Calculated properties

Calculations on ScInN$_2$ in Pmmm with PBEsol yield a volume of 11.9 Å³/atom.
With EAM (force field), we obtain for NiAl in R$\bar{3}$m ((0001)-plane biaxial strain: +1.6%) a volume of 12.5 Å³/atom. Experimentally, unstrained NiAl (Pm-3m) has a volume of 11.96 Å³/atom (diffraction).
Calculations on SnSi$_2$Ge$_3$ in P3m1 ((0001)-plane biaxial strain: +1%) with PET-OMAD-S (machine-learned potential) yield a volume of 23.8 Å³/atom.
With PBE, we obtain for ErCrB$_4$ in Pbam a volume of 9.6 Å³/atom.
With optB88-vdW, we obtain for PbCl2-type BaF$_2$ a volume of 18.0 Å³/atom. In the lab, BaF2 (Fm-3m) shows a volume of 19.86 Å³/atom (diffraction).
Calculations on CaPbZr$_2$O$_6$ in Pmm2 with MACE-MPA-0 (machine-learned potential) yield a volume of 15.0 Å³/atom.
Calculations on Al$_2$NP in Amm2 with rVV10 yield a volume of 18.2 Å³/atom.
Calculations on ScAlN$_2$ in P4/mmm ((001)-plane biaxial strain: +2%) with PET-MAD-S 1.6 (machine-learned potential) yield a volume of 10.2 Å³/atom.
Calculations on RuCu$_4$Al$_7$ in Pmmm with MACE-MPA-0 (machine-learned potential) yield a volume of 16.2 Å³/atom.
Calculations on MnCoPd$_3$Cu$_3$ in Pmm2 with PBE yield a volume of 13.6 Å³/atom.
With PET-MAD-S 1.6 (machine-learned potential), we obtain for VWN2 in Amm2 (-1.5% uniaxial strain along [001]) a volume of 9.3 Å³/atom.
With PBEsol, we obtain for TiMo in R-3m a volume of 15.7 Å³/atom.
Calculations on GeSi7C8 in R3m with SevenNet-l3i5 (machine-learned potential) yield a volume of 10.7 Å³/atom.
Calculations on trigonal Te in P3$_2$21 ((0001)-plane biaxial strain: -0.75%) with PBE+D3(BJ) yield a volume of 31.7 Å³/atom. In experiments on unstrained Te (P3121), the volume is 33.94 Å³/atom (diffraction).
Calculations on Cs$_2$LuAgI$_6$ in Fm$\bar{3}$m with MACE-MPA-0 (machine-learned potential) yield a volume of 44.4 Å³/atom.
Calculations on HfTiC$_2$ in R$\bar{3}$m ((0001)-plane biaxial strain: -1.5%) with PET-OMat-S (machine-learned potential) yield a volume of 11.2 Å³/atom.